{"compound": "Hf2MoSiC4", "space_group": "P3m1", "system": "ε = +2.25% along [1-100], all other strain components zero", "method": "PBEsol", "minimum optical phonon frequency ω_min at the Γ point (imaginary modes negative) [1/cm]": 30.55}
{"compound": "LaPtSi", "space_group": "I41md", "system": "(001) in-plane biaxial strain of -1.5%, no out-of-plane cell relaxation", "method": "HSE06", "minimum optical phonon frequency ω_min at the Γ point (imaginary modes negative) [1/cm]": 70.27}
{"compound": "LiZnPtSn", "space_group": "F-43m", "method": "LDA", "remark": "without LO-TO splitting", "highest Γ-point phonon frequency [1/cm]": 335}
{"compound": "Sb2Te2Se", "space_group": "P21/m", "method": "PBEsol", "cell volume per atom [Å³/atom]": 29.9, "lab value": "Sb2Te2Se (R-3m): volume 30.32 Å³/atom (302 K, diffraction)"}
{"compound": "Hf2PtSe3Te3", "space_group": "Cm", "method": "r2SCAN+D3(BJ)", "minimum optical phonon frequency ω_min at the Γ point (imaginary modes negative) [1/cm]": 37.38}
{"compound": "Ir2MgGa", "space_group": "Fm-3m", "method": "r2SCAN", "electronic density of states near the Fermi level (within about 0.2 eV) [states/eV per atom]": 0.246, "average Fermi velocity [10⁵ m/s]": 10.29, "Drude plasma energy ħω_p averaged over directions [eV]": 7.036, "direction-averaged ρλ [10⁻¹⁶ Ω m²]": 10.77}
{"compound": "ScGa2AlN4", "space_group": "Pmm2", "method": "r2SCAN", "effective mass of electrons [mₑ]": 0.30}
{"compound": "AgIn5S4Se4", "space_group": "P-42m", "method": "r2SCAN", "formation energy from the elements [eV per atom]": -0.67}